zircon-type TbPO₄
functional: PBE+D3
isotropic shear modulus: 60.7 GPa
isotropic Young's modulus: 160 GPa
isotropic Poisson's ratio: 0.317
elastic constant C11: 273 GPa
elastic constant C12: 28.6 GPa
elastic constant C13: 96.4 GPa

tetragonal AuI (space group #138)
functional: LDA
volume: 29.2 Å³ per atom
expt.: volume 32.48 Å³/atom (diffraction)

Ca3Al2Si3O12 (space group Ia-3d)
functional: optB88-vdW
lattice constant a: 11.901 Å
expt.: a = 11.851 Å (grossular, synthetic end member)

chalcopyrite MgSiP2 (space group I-42d)
functional: B3LYP
formation energy: -0.59 eV per atom